At the WC level, the rock-salt hafnium(IV) carbide(001) surface (space group Fm-3m, #225) (film thickness 4.6 Å) (remark: doubtful) shows a density of electronic states g(E) within roughly 0.2 eV on either side of the Fermi level of 0.132 states/eV per atom.
At the GGA-PBEsol level, the NiCuAl2(110) surface (space group P4/mmm, #123) (film thickness 8.3 Å) shows a vacuum work function of 4.78 eV.
According to PBE+D3(BJ), the point defect F_O in PbSiO3 (lead(II) metasilicate) (space group Pm-3m, #221) (sublattice concentration 1/24) (remark: doubtful) has a total spin moment per cell of 0.388 μB and a largest local magnetic moment (spin contribution) of 0.032 μB.
According to GGA-PBE, the (110) facet of thortveitite (scandium pyrosilicate) (film thickness 5.1 Å) has an average nearest-neighbour interatomic distance of 1.718 Å, an extent of the slab's atomic coordinates along the surface normal of 4.053 Å and a minimum interatomic distance of 1.638 Å.
At the GGA-PBEsol level, the point defect As_Ge in Si3C2Ge (space group P21, #4) (sublattice concentration 1/4) shows a density of electronic states g(E) within roughly 0.4 eV on either side of the Fermi level of 0.190 states/eV per atom.
At the rev-vdW-DF2 level, the point defect Va_Sb^× in trigonal trimagnesium diantimonide (Mg-rich case, periodic cell with 45 atoms) (remark: doubtful: it includes the strain energy of another functional's geometry) shows an E_form of 1.14 eV.
According to r²SCAN, HfSiO4 (hafnium(IV) silicate) (space group I-4m2, #119) has a volume of 11.2 Å3/atom. In experiments on HfSiO4 (I41/amd), the volume is 10.73 Å³/atom (diffraction).
At the GGA-PBEsol level, the (11-20) surface of Ag2CuIn (space group P3m1) (8.9 Å film) shows an average nearest-neighbour interatomic distance of 2.609 Å, an extent of the slab's atomic coordinates along the surface normal of 8.280 Å and a minimum interatomic distance of 2.406 Å.
At the HSE level, a sheet of BiSb3Se2Te4 (space group Cm) (1 layer) shows an ionization energy of 5.26 eV.
At the PBE+D3(BJ) level, W3MoS4O4 (space group Cm, #8) shows an E_form of -1.38 eV/atom.
At the GGA-PBEsol level, the point defect Va_Cr^× in O3-type sodium thiochromite (space group R-3m, #166) (28-atom cell, μi = μi(pure element)) shows an E_form of 3.40 eV.
According to GGA-PBE, the point defect Au_Cu in Cu (copper) (space group Fm-3m, #225) (sublattice concentration 1/27) has a length of lattice vector a of 3.657 Å, a ⟨dNN⟩ (dopant site, 12-fold coordination) of 2.632 Å and an atomic volume change ΔΩ/Ω0 of 2.082 %.